trigonal CrLi₃F₆ [P-31c, no. 163] by r2SCAN+U => cell volume per atom 10.1 Å³/atom
ScNiB4 [Cmmm] by DFT-PBE => cell volume per atom 8.8 Å³/atom; vs observed: ScNiB4 (Pbam): volume 8.84 Å³/atom (diffraction)
Rb2MnF5 [P4/mmm] by DFT-HSE06 => cell volume per atom 19.6 Å³/atom
monoclinic CrV₂LiH₆ [C2/m, no. 12], spin-restricted by DFT-r2SCAN => cell volume per atom 6.8 Å³/atom
orthorhombic Mo₂Pa₂O₁₁ [Cmm2, no. 35] by DFT-r2SCAN => cell volume per atom 19.5 Å³/atom
Li4MgP2 [Pmm2] by DFT-r2SCAN => cell volume per atom 15.4 Å³/atom
rhombohedral SnInNa [R-3, no. 148] by DFT-r2SCAN => cell volume per atom 30.7 Å³/atom
monoclinic BiLi₃O₄ [P2/c, no. 13] by DFT-PBE => cell volume per atom 10.6 Å³/atom